RuLaC2 [P41] by MS1 (remark: doubtful: it includes the strain energy of another functional's geometry) -> energy difference ΔE with respect to the Cmcm phase 46.08 meV per atom
Pb3Ca [Pm-3m], (001)-plane biaxial strain: -3% by DFT (PBEsol) -> volume per atom 28.1 Å^3/atom [lab value: unstrained Pb3Ca (Pm-3m): volume = 29.25 Å³/atom (diffraction)]
MoTi2Se2Te4 [P3m1], at the lattice parameters of Ta2MoSe2Te4 by PBEsol+DMFT -> highest long-lived on-site d-electron moment in the paramagnetic (PM) phase 0.109 μ_B, largest instantaneous d-shell magnetic moment 1.805 μ_B, quasiparticle mass enhancement factor m*/mb 1.139
Al2Ga4AsSb5 [C2], (001)-plane biaxial strain: -0.5% by DFT (PBEsol) -> effective mass of electrons 0.04 m0
Zr3S [P6322] by HISS+SOC -> calculated band gap 0.00 eV
Al5CoTi2 [C2/m] by HISS -> bulk modulus B 122 GPa
AlInIr2Ti2Mg2 [P-4m2], ε_biax = +1% in the (001) plane, all other strains zero by LAK -> strong-absorption onset (α = 10 μm⁻¹) 1.569 eV, reflectance at 589 nm 57.46 %, index of refraction at 589 nm 5.699, 589 nm extinction coefficient 2.952, index of refraction at 193 nm 1.491, 193 nm extinction coefficient 2.231
Ag2ReCl6 [Fm-3m] by MVS -> strong-absorption onset (α = 10 μm⁻¹) 3.248 eV, reflectance at 589 nm 13.80 %, index of refraction at 589 nm 2.182, 589 nm extinction coefficient 0.000, index of refraction at 193 nm 2.199, 193 nm extinction coefficient 0.926